Computed values

Q: What does PBE give for scheelite-type zirconium orthosilicate?
A: The bulk modulus K is 221 GPa.
Measurements on ZrSiO4 (zircon, tetragonal, I41/amd) find a bulk modulus of 227 GPa (single crystal, high-pressure single-crystal XRD).

Q: What does PBE give for W3Cr in #223?
A: The bulk modulus K is 287 GPa.

Q: What does r2SCAN give for Li3SbO4 (lithium orthoantimonate) in #15?
A: The bulk modulus K is 79 GPa.

Task: estimate the r2SCAN result for Lu4Ge2O in #139.
Answer: bulk modulus K 95 GPa

Q: What does r2SCAN give for double perovskite Ba2MgWO6 in Fm-3m?
A: The bulk modulus K is 136 GPa.
Measurements on Ba2MgWO6 (Fm-3m) find a bulk modulus of 137 GPa (powder, high-pressure equation of state).

Task: estimate the r2SCAN result for Cs2CeCl6 in P-3m1.
Answer: bulk modulus K 14 GPa

Q: What does r2SCAN give for Ni8Pd4Te5 in #87?
A: The bulk modulus K is 133 GPa.

Task: estimate the r2SCAN result for YbPb in #123.
Answer: bulk modulus K 46 GPa

Task: estimate the r2SCAN result for SrCoSi in P4/nmm.
Answer: bulk modulus K 42 GPa

Q: What does PBE give for MgZr2Cu3 in P-3m1?
A: The bulk modulus K is 106 GPa.

Q: What does r2SCAN+rVV10 give for KSb in P21/c?
A: The bulk modulus K is 18 GPa.

Q: What does r2SCAN+rVV10 give for TlLaThS4 in #24?
A: The bulk modulus K is 73 GPa.